Calculated properties

[PET-MAD-S 1.6 (machine-learned potential)] NbSe4Sn (C2/m, No. 12) (remark: doubtful: it includes the strain energy of another functional's geometry): enthalpy of formation = -0.64 eV/atom
[HSE06+D3(BJ)] Hf2S4Se2Sn (P3m1, No. 156): calculated band gap = 1.30 eV
[DFT-PBEsol] delta′-NTi2 (I41/amd, No. 141), biaxially strained by +1.5% in the (110) plane: average volume per atom = 12.6 Å^3/atom [observed: unstrained NTi2 (I41/amd): volume = 12.58 Å³/atom (diffraction)]
[DFT-r2SCAN] CsI3Pb (Cmcm, No. 63), +1.6% biaxial strain parallel to (001), zero out-of-plane strain: mean NN distance = 3.394 angstrom, smallest first-neighbour distance of cesium = 3.910 angstrom, maximum first-shell Cs–neighbour separation r_max = 4.082 angstrom